PtLiGe2 (Pnnm, orthorhombic)
functional: PBEsol
enthalpy of formation: -0.40 eV atom⁻¹

Ta2Re2S5Te3 (Cm, monoclinic)
functional: PBE+D3(BJ)
enthalpy of formation: -0.66 eV atom⁻¹

zirconium monotelluride (Fm-3m, cubic)
functional: PBEsol
enthalpy of formation: -0.57 eV atom⁻¹

cadmium tetraphosphide (P4_12_12, tetragonal)
functional: PET-OMat-S (machine-learned potential)
enthalpy of formation: -0.07 eV atom⁻¹

Mg6CdZnO8 (C2/m, monoclinic)
functional: vdW-DF
enthalpy of formation: -2.55 eV atom⁻¹

ZrSiO4 (P321)
functional: r2SCAN
enthalpy of formation: -3.18 eV atom⁻¹
lab value: ZrSiO4 (phase not stated): formation enthalpy = -3.5125 eV/atom (298 K)

silicon dioxide (I4_1/amd, tetragonal)
functional: SevenNet-0+D3(BJ) (machine-learned potential)
enthalpy of formation: -2.69 eV atom⁻¹
lab value: SiO2 (P3121): formation enthalpy = -910.9 kJ/mol (298 K, Kubaschewski thermochemical tables)

CoNi3Si4 (Pm, monoclinic)
functional: r2SCAN
remark: doubtful: it includes the strain energy of another functional's geometry
enthalpy of formation: -0.47 eV atom⁻¹

Y2Ni3AsCl (R3m, rhombohedral)
functional: LDA
remark: doubtful: it includes the strain energy of another functional's geometry
enthalpy of formation: -0.64 eV atom⁻¹

B2NP (P-6m2, hexagonal)
functional: PBE
remark: doubtful: it includes the strain energy of another functional's geometry
enthalpy of formation: 0.19 eV atom⁻¹

copper scandium oxide (R3m, rhombohedral)
functional: LDA
enthalpy of formation: -2.41 eV atom⁻¹

potassium thioantimonate (R3c, rhombohedral)
functional: PET-OMAD-S+D3(BJ) (machine-learned potential)
enthalpy of formation: -1.03 eV atom⁻¹

PtCuAl2 (P4/mmm, tetragonal)
functional: PBE
enthalpy of formation: -0.58 eV atom⁻¹

CuSe (Cmcm)
functional: PBE+D3(BJ)
enthalpy of formation: -0.06 eV atom⁻¹
lab value: formation enthalpy = -36.8 kJ/mol, or -0.1907 eV/atom (β, 298 K)

PbBi2SnO6 (R3, rhombohedral)
functional: revPBE
remark: doubtful: it includes the strain energy of another functional's geometry
enthalpy of formation: -1.03 eV atom⁻¹

La2CoNbS6 (P4/mmm, tetragonal)
functional: PBEsol
enthalpy of formation: -1.27 eV atom⁻¹

Au3Mg2 (P-3m1, trigonal)
functional: PBE
remark: doubtful: it includes the strain energy of another functional's geometry
enthalpy of formation: -0.39 eV atom⁻¹

ZrVMoSi6 (P2, monoclinic)
functional: PBE
enthalpy of formation: -0.44 eV atom⁻¹

W2MoHfSi5 (Cm, monoclinic)
functional: PET-MAD-S 1.6 (machine-learned potential)
enthalpy of formation: -0.22 eV atom⁻¹

ordered Ge0.5Si2.5N4 (Pm, monoclinic)
functional: PBE
remark: doubtful
enthalpy of formation: -0.91 eV atom⁻¹

Pd3CoB4 (Pm)
functional: PBEsol
enthalpy of formation: -0.13 eV atom⁻¹

Ga2Al3P4As (Imm2)
functional: PBEsol
enthalpy of formation: -0.47 eV atom⁻¹

NaLiSc2Te4 (P4/mmm, tetragonal)
functional: rev-vdW-DF2
enthalpy of formation: -1.12 eV atom⁻¹

Ge2SnTiO6 (R3m, rhombohedral)
functional: PBEsol
enthalpy of formation: -1.84 eV atom⁻¹